formula; space group; functional; volume [Å³/atom]; experiment
pentavanadium trisilicide (V5Si3); No. 140; PET-OMAD-S (machine-learned potential); 12.7; volume 13.21 Å³/atom (diffraction)
Sr2AgAuBi2; No. 115; r2SCAN+rVV10; 29.8; -
Ca2Sn2Se3S; No. 139; PET-MAD-S 1.6+D3(BJ) (machine-learned potential); 25.7; -
RhGaO4; No. 109; DFT-r2SCAN; 10.2; -
MnCo8; No. 139; DFT-r2SCAN; 11.1; -
Sr2Ca; I4/mmm; PET-MAD-S 1.6 (machine-learned potential); 52.1; -
ZrTaNbMoS8; No. 25; rVV10; 20.4; -
La3IrNi2Zn3; P-62m; SevenNet-0 (machine-learned potential); 20.1; -
Fe8Pt6CoPd; No. 2; PET-OMat-S (machine-learned potential); 13.7; -
V8Al; I4/mmm; MACE-MPA-0 (machine-learned potential); 13.5; -
Ni6Ag2CoCu3Sn4; Cm; PET-OMat-S (machine-learned potential); 14.2; -
GaAlBSb3; No. 8; r2SCAN+D3(BJ); 24.8; -
La6InSn2; No. 189; DFT-PBEsol; 32.0; -
CaRuO3; P6322; DFT-PBEsol; 13.1; CaRuO3 (Pnma): volume 11.29 Å³/atom (diffraction)
MgCd3HgSeTe4; Cm; DFT-PBEsol; 32.8; -
BeHg5Te6; No. 8; DFT-PBEsol; 32.0; -
Sc2AsPO8; No. 38; DFT (LDA); 11.7; -
AuO; P21/c; r2SCAN+D3(BJ); 14.5; -
MgHfZn; No. 129; DFT-PBEsol; 18.8; -
Ir2Rh7; P-31m; DFT-r2SCAN; 13.8; -
Ti5Mo; P-1; MACE-MPA-0 (machine-learned potential); 16.7; -
Ca2LaCu; P4mm; DFT-r2SCAN; 32.4; -
TaMoS2Se2; P2/m; r2SCAN+D3(BJ); 20.0; -
zinc metatitanate (ZnTiO3); No. 2; DFT-HSE06; 14.3; -
TaIrCo; P63/mmc; PET-OMat-S (machine-learned potential); 14.1; -
In2NbVO8; No. 38; PET-MAD-S 1.6+D3(BJ) (machine-learned potential); 14.0; -
InGa2AlP2As2; Fmm2; DFT-PBEsol; 22.7; -
In2Ga2Al2PN5; No. 5; DFT-r2SCAN; 13.6; -
AlGa3S6; Cm; SevenNet-0 (machine-learned potential); 25.4; -
HfMoN2; P-6m2; DFT-PBEsol; 10.7; -
PdCoIn4; No. 123; DFT-PBEsol; 20.2; -
CaPbSn2Te3S; No. 12; MACE-MPA-0 (machine-learned potential); 32.1; -